DFT results

formula	symmetry	case	theory	calculated band gap [eV]	experiment
MgSnO₂	P4mm	-	HSE06@PBE	2.80	-
HgZnS₂	P6₃mc	with the lattice vectors of HgZnSe₂	vdW-DF2	0.00	-
cubic BaTiO₃	Pm3̄m	-2.4% (001) biaxial strain, out-of-plane dimension fixed	GW (G0W0 from PBEsol)	3.28	unstrained BaTiO3 (Pm-3m): band gap = 3.41 eV (thermal gap from high-temperature equilibrium conductivity (above 600 C), conductivity minimum vs PO2)
SnWO₅	I4mm	-	RPBE	2.44	-
Mo₂S₃Se	Pm	-	PBE0@PBE	1.90	Mo2S3Se (alloy, P63/mmc): optical gap = 1.79 eV (1 layer, photoluminescence)
Hg₄ZnTe₅	I4̄m2	-	AM05	0.00	-
ZrPtS4	-	sheet, +1.6% uniaxial strain along a shortest lattice vector	GFN1-xTB (tight binding)	0.72	-
Sn₃S₂Se₄	P3m1	-	PBE+D3(BJ)	0.59	-
alpha-quartz SiO2	P3221	+3% uniaxial strain along [1-100], other dimensions held	DFT-HSE06	7.38	unstrained SiO2 (quartz, P3121): band gap = 9.0 eV (approximate)
wurtzite BAs	P63mc	+2% biaxial strain in the (0001) plane	GFN1-xTB (tight binding)	2.27	unstrained BAs (F-43m): band gap = 1.8 eV (approximate value)
WTa₃Si₂Ge₂	Pm	-	vdW-DF-cx	0.00	-
NaNbO₃	R3m	-	DFT-PBEsol	2.24	NaNbO3 (Pbcm): band gap = 3.48 eV
BAl₃As₄	Amm2	atomic ordering with Amm2 symmetry	HSE06@PBE	1.16	-
Zr₄Ti₂NbN₇	R3̄m	-	DFT-PBE	0.00	-
KBiZr₂O₆	Pmm2	-	RPBE	3.37	-
alpha-NaVO3	C2/c	+2% biaxial strain in the (001) plane, other dimensions held	r2SCANh	4.36	unstrained NaVO3 (C2/c): band gap = 3.1 eV (powder, 295 K, diffuse reflectance)